Simulation summary

We ran DFT (r2SCAN) on PdPt$_3$Pb$_4$ [P6$_3$/mmc, hexagonal] and found that its V/N is 22.2 Å^3/atom.

We ran hybrid DFT (HSE06) on Cs$_5$Ti$_4$O$_6$F$_9$ [P6$_3$/mmc, hexagonal] (no spin) and found that its V/N is 16.1 Å^3/atom.

When Cd$_2$Be$_5$Te$_7$ [I$\bar{4}$m2, tetragonal] is calculated with r²SCAN+rVV10, the V/N is 25.6 Å^3/atom.

We ran hybrid DFT (HSE06) on Rh4GeO8 [F-43m] and found that its V/N is 11.6 Å^3/atom.

When double perovskite La$_2$MgPtO$_6$ is calculated with DFT (r2SCAN), the V/N is 12.5 Å^3/atom.

We ran DFT (r2SCAN) on MgZnS2 [P3m1] and found that its V/N is 19.3 Å^3/atom.

When Na$_2$LuBiTe$_4$ [R$\bar{3}$m, rhombohedral] is calculated with r²SCAN+rVV10, the V/N is 31.1 Å^3/atom.

When KLiAgSbS$_4$ [P3$_1$, trigonal] is calculated with r²SCAN+rVV10, the V/N is 24.9 Å^3/atom.

We ran DFT (PBEsol) on Zr$_{36}$WAl$_{17}$C$_{18}$ [P$\bar{6}$m2, hexagonal] and found that its V/N is 16.9 Å^3/atom.

When Ca$_2$ScSi$_2$ [P4/mbm, tetragonal] is calculated with DFT (r2SCAN), the V/N is 23.9 Å^3/atom.

When Ba4NiSe3 [I4/mmm] is calculated with r²SCAN+rVV10, the V/N is 34.9 Å^3/atom.

When NdOs$_4$P$_{12}$ [Im$\bar{3}$, cubic] is calculated with DFT (r2SCAN), the V/N is 15.6 Å^3/atom.

We ran DFT (r2SCAN) on YCoGe [P4/nmm, tetragonal] (no spin) and found that its V/N is 18.0 Å^3/atom.

We ran r²SCAN+rVV10 on Mg2SnSiAs4 [I-4] and found that its V/N is 25.2 Å^3/atom.

When W$_3$N$_4$ [R$\bar{3}$m, rhombohedral] is calculated with r²SCAN+rVV10, the V/N is 10.8 Å^3/atom. Experimentally, W3N4 (Pm-3m) has a volume of 10.01 Å³/atom (diffraction).

We ran DFT (r2SCAN) on NdPaO$_4$ [P4/mmm, tetragonal] and found that its V/N is 13.7 Å^3/atom.